| formula | symmetry | system | method | remark | result | expt. |
|---|---|---|---|---|---|---|
| cubic Hf3N4 | - | - | MS2 | - | elastic constant C33 475 GPa; elastic constant C44 144 GPa; elastic constant C66 144 GPa | - |
| rock-salt RbCl | Fm-3m, #225 | - | revTPSS | - | bulk modulus 14 GPa | bulk modulus 15.6 GPa (NaCl structure, 298 K, adiabatic) |
| cubic double perovskite Ba2YbTaO6 | - | - | r2SCAN meta-GGA | - | cohesive energy 6.49 eV per atom | - |
| Sr3Ga3TaSi2O14 | P321 | - | B3LYP | - | formation energy -2.92 eV/atom | - |
| zinc-blende GaN | - | - | revTPSS | - | lattice constant a 4.528 Å | a = 4.52 Å (β) |
| A15 Nb3Ge | Pm-3n, #223 | - | PBE0 | - | formation energy -0.40 eV/atom | - |
| layered LiVO2 | R-3m, #166 | - | HSEsol | - | spin moment of V 1.46 μB | - |
| Heusler Ni2TiGa | Fm-3m, #225 | - | B3LYP | - | spin moment of Ni 0.20 μB; spin moment of Ti 0.21 μB | - |
| Na2CdGe2S6 | Cc, #9 | - | rev-vdW-DF2 | - | lattice constant a 7.270 Å; lattice constant b 12.693 Å; lattice constant c 11.624 Å; cell angle β 98.48 degrees | - |
| zinc-blende MgS | - | - | BLYP | - | volume 23.7 Å³/atom | MgS (Fm-3m): volume 17.61 Å³/atom (diffraction) |
| LiMgVO4 | Cmcm | - | r2SCAN meta-GGA | - | static dielectric constant 8.8 | static permittivity 9.1 (microwave dielectric measurement) |
| Heusler Fe2MnSi | - | - | DFT (PBEsol) | - | lattice constant a 5.525 Å | a = 5.663 Å (L2_1 full Heusler, 300 K, powder XRD) |
| KVO3 | Pbcm, #57 | - | r2SCAN meta-GGA | - | lattice constant a 5.189 Å; lattice constant b 10.683 Å; lattice constant c 5.653 Å | a = 5.176, b = 10.794, c = 5.68 Å (diffraction, on the paper's own axes) |
| Cu2MgSiS4 | Pmn2_1, #31 | - | r²SCAN+rVV10 | - | theoretical band gap 2.23 eV | band gap 3.2 eV (orthorhombic) |
| portlandite (Ca(OH)2) | - | - | LDA, Reuss's bound, as under hydrostatic pressure | - | bulk modulus 50 GPa | bulk modulus 31.6 GPa (single crystal, Brillouin scattering) |
| C15 NbCo2 | Fd-3m, #227 | - | PBE+D3 | - | spin moment of Nb 0.00 μB; spin moment of Co 0.00 μB | - |
| IrS2 | Pnma | - | SCAN | - | formation energy -0.52 eV/atom | formation enthalpy -138 kJ/mol |
| CsCl-type TlCl | - | - | B3LYP | - | theoretical least direct gap 3.59 eV | smallest direct gap 3.42 eV |
| beta-Nb3Br8 | - | - | MS2 | in its own antiferromagnetic order | magnetic moment 0.00 μB/atom | - |
| tetragonal BiOI | P4/nmm, #129 | - | B3LYP | it relaxed far from the starting structure | volume 39.0 Å³/atom | volume 24.34 Å³/atom (295 K, diffraction) |
| BaHgSe2 | Pmc2_1, #26 | - | vdW-DF2 | - | theoretical band gap 0.77 eV | band gap 1.56 eV (optical diffuse reflectance spectroscopy) |
| CsTmCdTe3 | Cmcm, #63 | - | revTPSS | - | lattice constant a 4.454 Å; lattice constant b 17.200 Å; lattice constant c 11.640 Å | a = 4.457, b = 16.824, c = 11.696 Å (293 K, diffraction, on the paper's own axes) |
| InI | Cmcm, #63 | using the r2SCAN-rVV10 relaxed structure | an optimally tuned hybrid with spin-orbit coupling | - | theoretical least direct gap 1.72 eV | - |
| scheelite-type BaMoO4 | I41/a | - | r²SCANh | the highest polar mode's | TO phonon at Γ 826 cm⁻¹ | - |
| orthorhombic EuMnO3 | - | - | r²SCAN0 | - | formation energy -2.69 eV/atom | - |
| Cu12Sb4S13 tetrahedrite | - | - | MS2 | - | theoretical band gap 0.00 eV | - |
| Fe2As | P4/nmm, #129 | - | optB88-vdW | in its own antiferromagnetic order | magnetic moment 0.00 μB/atom | - |
| B33 HfPt | - | - | SCAN | - | volume 18.2 Å³/atom | HfPt (Pm-3m): volume 16.85 Å³/atom (diffraction) |
| chalcopyrite CuFeS2 | - | - | HSE06+D3 | D3 may have made this false | formation energy -0.60 eV/atom | formation enthalpy -190.4 kJ/mol (tetragonal, 298 K) |
| spinel FeCr2S4 | Fd-3m | - | revTPSS | - | spin moment of Fe 3.01 μB; spin moment of Cr 2.56 μB | ordered moment 4.2 μB (powder, for Fe, neutron diffraction), ordered moment 2.64 μB (for Cr, at 4 K, by neutron diffraction, on a powder) |
| empressite (AgTe) | - | - | BLYP | it relaxed far from the starting structure | volume 34.3 Å³/atom | volume 25.74 Å³/atom (diffraction) |
| sulvanite Cu3NbSe4 | P-43m, #215 | - | r²SCANh | - | formation energy -0.66 eV/atom | - |